[DFT-PBEsol] ScCd in Pm-3m, on the lattice of AgCd: elastic stiffness coefficient c44 = 95.93 GPa, isotropic Poisson ratio (VRH) = 0.349
[WC] SrCu2Si2 in No. 139: DOS within ~0.2 eV of E_F = 0.320 states/eV per atom
[WC] Li2AgAl in No. 216, on the lattice of Li2AgIn: computed VBM–CBM gap = 0.00 eV
[HSE06@PBE] β-cristobalite silicon dioxide in No. 122, +0.75% biaxial strain in the (001) plane: computed VBM–CBM gap = 7.67 eV [experimental value: unstrained SiO2 (quartz, P3121): band gap = 9.0 eV (approximate)]
[DFT-PBEsol] AlB2-type zirconium diboride: intrinsic resistivity at 300 K = 4.8 μΩ·cm [experimental value: resistivity = 9.2 μΩ cm (298 K)]
[PET-MAD-S 1.6+D3(BJ) (machine-learned potential)] B1 calcia, +1.5% uniaxial strain along [001]: volume = 13.7 Å3/atom [experimental value: unstrained CaO (Fm-3m): volume = 13.94 Å³/atom (298 K, diffraction)]
[rev-vdW-DF2] AlB2-type NbB2 in P6/mmm, -1% uniaxial strain along [0001]: DOS within ~0.2 eV of E_F = 0.340 states/eV per atom, ⟨v_F⟩ = 8.204 10⁵ m/s, strain energy E_s = 1.030 meV atom⁻¹, σ_uniaxial (tensile > 0) = -3.513 GPa
[DFT-PBEsol] RbO3Cl in No. 160: formation energy from the elements = -0.85 eV atom⁻¹ [experimental value: formation enthalpy = -392.4 kJ/mol, or -0.8134 eV/atom (298 K)]
[DFT-PBEsol] sodium (Na) in No. 229: unit cell dimension a = 4.172 Å, volumetric mass density = 1.051 g/cm^3, average nearest-neighbor distance ⟨d_NN⟩ = 3.613 Å, average nearest-neighbor distance around Na (CN = 8) = 3.613 Å [experimental value: a = 4.29 Å (cubic), density = 0.97 g/cm³ (β, bcc, 293 K)]
[DFT-PBEsol] TiGa2 in No. 139 (remark: without LO-TO splitting): top zone-centre optical mode = 225 cm⁻¹
[DFT-r2SCAN] fcc iridium, -3% biaxial strain in the (001) plane: DOS within ~0.2 eV of E_F = 0.837 states/eV per atom, ⟨v_F⟩ = 8.576 10⁵ m/s, direction-averaged ω_p = 11.23 eV, bare in-plane plasma frequency ω_p,ab = 11.06 eV, Drude plasma frequency for light polarized along c = 11.55 eV, directionally averaged resistivity–mean free path product = 3.597 10⁻¹⁶ Ω m² [experimental value: Ir (Fm-3m): product of resistivity and mean free path = 3.8 10⁻¹⁶ Ω m² (film, 295 K, by Fuchs' model, Fuchs-Sondheimer fit of resistivity against thickness)]
[DFT-PBEsol] sudburyite (palladium antimonide): compression modulus = 122 GPa
[DFT-PBEsol] ZnTe in F-43m: Voigt–Reuss–Hill shear modulus = 24.19 GPa, Hill-averaged Young's modulus = 62.61 GPa, elastic stiffness coefficient c11 = 71.63 GPa, elastic stiffness coefficient c12 = 40.26 GPa, elastic stiffness coefficient c44 = 32.34 GPa [experimental value: shear modulus = 23.4 GPa, Young's modulus = 60 GPa (polycrystal, 298 K), C11 = 71.3 GPa (cubic), C12 = 40.9 GPa (cubic), C44 = 31.3 GPa (298 K)]
[DFT-PBE] SbAuPdSn in No. 156: DOS within ~0.2 eV of E_F = 0.396 states/eV per atom, ⟨v_F⟩ = 8.687 10⁵ m/s
[DFT-r2SCAN] AlBP2 in No. 156, -0.5% biaxial strain in the (11-20) plane: electron band mass = 0.29 m_0
[DFT-PBEsol] LiO3Br in No. 160: lowest zone-center optical phonon frequency (negative if imaginary) = -26.93 cm⁻¹, one-third of the trace of the high-frequency dielectric tensor = 2.897, polarization-averaged long-wavelength refractive index = 1.702, optical anisotropy Δn (n_e − n_o) = -0.122